With GGA-PBE, we obtain for La2NCl3 (space group Ibam) (+0.5% biaxial strain in the (001) plane) a volume of 25.5 Å³ per atom. With MACE-MPA-0 (machine-learned potential), we obtain for InLiSe (space group P4/mmm) a formation energy of -0.50 eV per atom. With r2SCAN+rVV10, we obtain for ordered Ti0.5Zr0.5GeO4 (space group I-4m2, #119) (remark: doubtful) a hole mass (harmonic mean over directions) of 2.238 m_e. Calculations on Co3MnLi4O8 (space group R-3m, #166) (biaxial ε∥ = -1%, (0001) plane) with GGA-PBE (remark: doubtful: the average over energy may be far from the value at the Fermi level itself, and can even change the other way) yield a spin polarisation near the Fermi level of -74.62 %. With DFT-LDA, we obtain for gallium oxide (space group R3m, #160) a formation energy of -2.08 eV per atom. As measured, Ga2O3 (C2/m) has a formation enthalpy of -1090 kJ/mol. With r²SCAN, we obtain for ordered Al0.25In0.75P0.5As0.5 (space group Pm, #6) a theoretical smallest direct gap of 1.020 eV. Calculations on SnMgGe2Sb4 (space group Cm, #8) with PET-MAD-S 1.6 (machine-learned potential) yield a lowest optical phonon at the zone centre (negative if imaginary) of -81.34 cm⁻¹. Calculations on SbNbO4 (space group Cmmm) (at 12 GPa) with r²SCAN (remark: without LO-TO splitting) yield a highest zone-center phonon of 675 cm⁻¹. With GGA-PBEsol, we obtain for K3W4O12 (space group Im-3m) a lowest optical phonon at the zone centre (negative if imaginary) of 86.89 cm⁻¹. With rev-vdW-DF2, we obtain for Mn3GeO4 (space group Cm) (+1% uniaxial strain along [010]) a volume of 11.6 Å³ per atom. With GW (G0W0 from PBE), we obtain for ordered WS1.5Te0.5 (space group P3m1, #156) a theoretical band gap of 0.88 eV. With revPBE, we obtain for PbVCs2Cl6 (space group Fm-3m, #225) a largest spin moment on one atom of 2.823 μB. Calculations on Ga2BP3 (space group Imm2) (-3% biaxial strain in the (001) plane) with RPBE yield an electron effective mass of 0.30 electron masses. Calculations on SnZrBa2O6 (space group P4/mmm, #123) (biaxial ε∥ = +3%, (100) plane) with PET-OMAD-S (machine-learned potential) yield an energy relative to the unstrained cell of 23.86 meV/atom and a mean in-plane stress, positive in tension of 8.322 GPa. Calculations on ordered MgS0.625Se0.375 (space group P3m1, #156) with GGA-PBEsol yield a formation energy of -1.33 eV per atom. With GGA-PBE, we obtain for CdZn3O4 (space group I-42m) a theoretical smallest direct gap of 0.291 eV. In experiments on CdZn3O4 (alloy, P63mc), the band gap is 2.46 eV (film, near-band-edge luminescence). Calculations on lanthanum zinc titanate (space group Fm-3m, #225) with GGA-PBEsol yield a volume of 12.0 Å³ per atom. Experimentally, La2ZnTiO6 (P21/c) has a volume of 12.33 Å³/atom (diffraction). With r²SCAN, we obtain for ordered Ge0.375Si0.625 (space group Cmm2, #35) (external pressure of 6 GPa) a lowest optical phonon at the zone centre (negative if imaginary) of 88.58 cm⁻¹. Calculations on Al2Ga2NP3 (space group Cm, #8) with GGA-PBE yield an electron effective mass of 0.20 electron masses. With PBE+D3(BJ), we obtain for ordered In0.125Ga0.875Se0.875S0.125 (space group P3m1, #156) (+2% [11-20] uniaxial strain) a hole mass (harmonic mean over directions) of 0.197 m_e, an energy relative to the unstrained cell of 2.358 meV/atom and a uniaxial stress, positive in tension of 1.536 GPa. Calculations on RuO4 (space group C2/c) (+1.6% uniaxial strain along [001], other dimensions held) with rev-vdW-DF2 yield an energy relative to the unstrained cell of -0.096 meV/atom and a uniaxial stress, positive in tension of 0.325 GPa. Calculations on ordered Mg0.5Zn0.5SiN2 (space group P2_1, #4) (-1.5% [001] uniaxial strain) with HSE06@PBE yield a theoretical smallest direct gap of 5.323 eV. With revPBE, we obtain for Al3PAs2 (space group Imm2) (remark: doubtful: it includes the strain energy of another functional's geometry) a formation energy of -0.53 eV per atom. With PET-OMAD-S (machine-learned potential), we obtain for In2ScYN4 (space group Pm, #6) a lowest optical phonon at the zone centre (negative if imaginary) of 86.08 cm⁻¹. With GGA-PBE, we obtain for Co2OS (space group P-6m2, #187) (external pressure of 5 GPa) a mean Fermi velocity of 1.896 10⁵ m/s. Calculations on HfLi8O6 (space group R-3, #148) (biaxial ε∥ = -0.8%, (0001) plane) with AM05 yield a theoretical smallest direct gap of 5.708 eV. With PBE+D3(BJ), we obtain for SnZnS3 (space group P3m1, #156) (input structure in space group P3m1) a bulk modulus of 28 GPa. Calculations on a sheet of VOBr with GGA-PBE yield a magnetic moment of 0.67 μB per atom. Calculations on CaCd9Co2 (space group P6/mmm) with rSCAN (remark: doubtful: the run may have ended in a false, metastable or unconverged electronic or spin state) yield a magnetic moment of 0.00 μB per atom. With AM05, we obtain for CuGe2 (space group I4/mcm, #140) (input structure in space group I4/mcm) a density of states within about 0.2 eV of the Fermi level of 0.370 states/eV per atom. With GGA-PBEsol, we obtain for VHfO4 (space group I4_1md, #109) a density of 7.386 g/cm³, a mean distance to the nearest neighbour of 1.933 Å, a lattice constant a of 6.598 Å, a lattice constant c of 6.061 Å and a mean distance from the Hf site to its 6 nearest neighbours of 2.058 Å. With DFT-LDA, we obtain for ordered Sc0.25In0.5Al0.25N (space group P3m1, #156) an electron effective mass of 0.19 electron masses.